First-principles data

| Formula | Symmetry | Case | Theory | Remark | Result | expt. |
|---|---|---|---|---|---|---|
| IrO₄Ta | Pmn2₁ | Sb-on-Ta substitution (Sb_Ta), doped with 25% antimony | GGA-PBE | - | density of states within about 0.4 eV of the Fermi energy 0.273 states/eV per atom | - |
| 3R-molybdenum diselenide | R3m | - | PET-MAD-S 1.6+D3(BJ) (machine-learned potential) | - | cell volume per atom 21 Å^3/atom | - |
| cubic perovskite potassium magnesium fluoride | Pm3̄m | - | GGA-PBEsol | - | cell volume per atom 13 Å^3/atom | volume = 12.70 Å³/atom (diffraction) |
| WSeTe | R3m | sheet, 1 layer | DFT-LDA | doubtful | electron affinity 4.1 eV | - |